Crystal; Space group; System; Method; Remark; Formation energy per atom [eV/atom]; lab value
rhombohedral FOY; R3̄m, #166; C2/m before relaxation; WC; doubtful: it includes the strain energy of another functional's geometry; -3.96; formation enthalpy = -1235 kJ/mol (powder, 298 K, oxide melt drop solution calorimetry)